Calculations on rhombohedral CoPdOS (R3m) (+1% equibiaxial strain in (11-20)) with LAK (remark: doubtful) yield a N(E) within ~0.2 eV of EF of 0.185 states/eV per atom. With PET-OMat-S (machine-learned potential), we obtain for orthorhombic In2NiCo3 (Amm2) (remark: doubtful: it relaxed to a cell whose proportions differ from the given one's by over 8%) a heat of formation of 0.16 eV atom⁻¹. Calculations on orthorhombic GaInSbAs (I2_12_12_1) with SevenNet-0 (machine-learned potential) yield a bulk modulus B of 43 GPa. Calculations on rhombohedral Pb3BiK2 (R-3m) with PBEsol yield a heat of formation of -0.24 eV atom⁻¹. Calculations on rhombohedral WSSe (R3m) with PET-MAD-S 1.6 (machine-learned potential) (remark: doubtful: it includes the strain energy of another functional's geometry) yield a heat of formation of -0.76 eV atom⁻¹. With optB88-vdW, we obtain for orthorhombic Ru2LaNaO6 (Imm2) a total magnetic moment per atom of 0.33 μB per atom. With PBEsol, we obtain for tetragonal InScYN3 (I4mm) (+2% equibiaxial strain in (100)) (remark: doubtful) a mh* (harmonic average over directions) of 0.363 mₑ. Calculations on rhombohedral AlInO3 (R32) with vdW-DF-cx (remark: doubtful) yield a mh* (harmonic average over directions) of 1.892 mₑ. Calculations on InAgCs2Cl6 double perovskite with PBE yield a lowest zone-center optical phonon frequency (negative if imaginary) of 31.65 cm^-1. With HSE06, we obtain for hexagonal Sn2SbI (P-6m2) a calculated band gap of 0.00 eV. Calculations on demicheleite-(Cl) (BiSCl) (Pnma) (biaxially strained by +3% in the (001) plane, cell otherwise fixed) with PBE+D3(BJ) yield an E(ε) − E(0) of 7.948 meV/atom and a mean in-plane normal stress in the tension-positive convention of 1.630 GPa. Experiment gives unstrained Fe2PrGe2 (I4/mmm) a saturation moment per atom of 0.6 μB (in a saturating field, along c, 2 K, SQUID magnetisation at 55 kOe). With PBEsol, we obtain for tetragonal Fe2PrGe2 (I4/mmm) (applied [100]–[001] shear of +1.12%) (remark: doubtful) a total magnetic moment per atom of 0.31 μB per atom.